First-principles data

intermetallic NaTl [No. 227], (001) surface plane, d_slab = 9.3 Å
functional: AM05
calculated bandgap: 0.00 eV

RuSeTe [No. 31], (100) surface plane, d_slab = 9.9 Å
functional: HSE06
remark: doubtful: the step to a band edge, which was taken from another method's bands, may not hold here
calculated bandgap: 0.74 eV

wurtzite MgSe [No. 186], (11-20) surface plane, d_slab = 10.6 Å
functional: r2SCAN
calculated bandgap: 3.50 eV
experiment: bulk MgSe (zincblende, F-43m): band gap = 4.0 eV

HfSi [P63/mmc]
functional: PW91
calculated bandgap: 0.00 eV

Sn2CuO3 [P4/nmm], sheet, 1 layer
functional: LDA
calculated bandgap: 0.00 eV

InGa2B2P5 [I-4m2], (100) surface, 5.4 Å film
functional: LAK
calculated bandgap: 0.00 eV

alpha-cristobalite SiO2 [No. 92]
functional: HSE06
calculated bandgap: 7.36 eV
experiment: SiO2 (α-quartz, P3121): band gap = 8.9 eV

intermetallic LiPd [No. 187], (11-20) surface plane, d_slab = 9.6 Å
functional: r2SCAN
calculated bandgap: 0.00 eV

copper selenide (CuSe) [No. 216]
functional: PBEsol
calculated bandgap: 0.00 eV

h-GaTe
functional: PBEsol+D3
calculated bandgap: 0.00 eV
experiment: GaTe (P63/mmc): smallest direct gap = 1.45 eV (film, optical transmission)

zinc-blende CdSe [No. 216], (110) surface plane, d_slab = 10.8 Å
functional: HSE06@PBE
calculated bandgap: 2.01 eV
experiment: bulk CdSe (sphalerite, F-43m): band gap = 1.7 eV (300 K, direct)

WMoSe4 [Pmma]
functional: HSE06@PBE
calculated bandgap: 1.30 eV
experiment: Mo0.5W0.5Se2 (monolayer, P63/mmc): optical gap = 1.57 eV (monolayer, 300 K, photoluminescence)

magnesium zinc oxide (MgZn2O3) [No. 156], (11-20) surface plane, d_slab = 8.2 Å
functional: PBE+D3(BJ)
calculated bandgap: 1.65 eV
experiment: MgZn2O3 (alloy, P63mc): band gap = 3.99 eV (film, optical transmission)

W5Mo [Cmmm], (010) surface, 6.8 Å film
functional: r2SCAN+SOC
calculated bandgap: 0.00 eV

ordered AlAs0.5P0.5 [No. 115]
functional: GW (G0W0 from PBEsol)
calculated bandgap: 1.81 eV

yttrium bromide (YBr) [No. 164], sheet, 2-layer
functional: r2SCAN+SOC
calculated bandgap: 0.00 eV

intermetallic TiTaRu2 [No. 123], (110) surface plane, d_slab = 8.7 Å
functional: rev-vdW-DF2
calculated bandgap: 0.00 eV

GeSi2 [C2/m], (100) surface, 11.7 Å film, hydrogen-capped
functional: LDA
calculated bandgap: 0.87 eV

Cd6Te3SSe2 [No. 8]
functional: HSE06@PBE
calculated bandgap: 1.16 eV

VSn2S3Se3 [Cm], sheet, 1 layer
functional: LDA
calculated bandgap: 0.00 eV

2H-ZnSe
functional: PBE+U
calculated bandgap: 1.82 eV
experiment: band gap = 2.8 eV (wurtzite, 300 K, direct)

GeHfO4 [No. 11]
functional: PBE
calculated bandgap: 3.98 eV

double perovskite Cs2AgSbCl6 [Fm-3m]
functional: r2SCAN
calculated bandgap: 1.69 eV

W3MoS5TeSe2 [No. 6]
functional: PBE
calculated bandgap: 0.86 eV

indium gallium aluminum antimonide (In2GaAlSb4) [No. 25]
functional: PBEsol
remark: doubtful: the gap is so narrow that the bands may be crossed or inverted
calculated bandgap: 0.06 eV

tetragonal NaBH4 [No. 137], (001) surface plane, d_slab = 14.5 Å
functional: HSE06
calculated bandgap: 6.93 eV

Sr4HfTiNb2O12 [No. 139]
functional: PBEsol
calculated bandgap: 0.00 eV

Sr3CrN3 [P63/m], (0001) surface, 5.3 Å film
functional: r2SCAN
remark: doubtful
calculated bandgap: 0.49 eV

CdZnSeTe [No. 160], (11-20) surface plane, d_slab = 8.8 Å
functional: HSE06@PBE
calculated bandgap: 2.19 eV

Al2InN3 [P-3m1]
functional: PBE
calculated bandgap: 2.36 eV

ordered Sn0.5Si0.5O2 [No. 4]
functional: HSE06@PBE
calculated bandgap: 4.80 eV

B20 RuSi
functional: HSE06
remark: doubtful: the step to a band edge, which was taken from another method's bands, may not hold here
calculated bandgap: 0.64 eV
experiment: band gap = 0.26 eV (electrical transport)